Computed values

PBEsol predicts that the neutral tellurium vacancy (V_Te) in trigonal SeSn3Te2 in P-3m1 (24-atom host supercell) has a mean outward shift of the defect site's first shell of neighbours of -0.143 Å and a largest shift of a host atom of 0.389 Å.
PBE+D4 gives Te substituting for P (site 1 of 2) in In3P2Sb in P3m1 (1 in 8) (remark: doubtful: it includes the strain energy of another functional's geometry) a substitution energy of 0.23 eV.
PBEsol gives a fluorine-on-oxygen substitution (F_O) (site 1 of 3) in orthorhombic KLaO6Ta2 in Cmmm (site fraction 1/18) a density of states within about 0.4 eV of the Fermi level of 0.295 states/eV per atom.
PBE predicts that Rb substituting for Sr in BaSrSbVO6 in F-43m (1 in 4) has a net spin moment of the cell of 7.003 μB and a largest spin moment on one atom of 1.582 μB.
PBE+D3(BJ) predicts that orthorhombic MoS4W in Pmma has a calculated band gap of 0.77 eV. Experiment gives MoS4W (alloy, P63/mmc) a band gap of 1.4 eV (photoluminescence at ambient conditions).
PBEsol gives orthorhombic CMoN3Ti3 in Amm2 a lattice constant a of 2.992 Å, a lattice constant b of 6.004 Å and a lattice constant c of 8.519 Å.
PET-OMat-S (machine-learned potential) gives the neutral aluminum vacancy (V_Al) in aluminium antimonide (AlSb) (Al-rich limit, 32-atom supercell) a defect formation energy of 2.56 eV.
PBE gives rhombohedral Sb3ScSeTe2 in R3m a volume of 29.4 Å³/atom.
PBE predicts that monoclinic AsBaMoO8P in Cm (remark: doubtful: it includes the strain energy of another functional's geometry) has an energy of mixing from BaMoP2O8 and BaMoAs2O8 in the C2/m structure of 5.405 meV/atom.
PBEsol predicts that tetragonal KMgP in P4/nmm has a lattice constant a of 4.420 Å and a lattice constant c of 7.521 Å. As measured, it has a = 4.446, c = 7.544 Å.
PBE predicts that tetragonal BCa3N3 (110) in P4/mmm (7.6 Å thick) has an ionization energy of 2.92 eV.
HSE06@PBE gives a two-dimensional (2D) nanosheet of hexagonal GaInSe2 in P63mc (2-layer-thick film) a calculated band gap of 1.68 eV.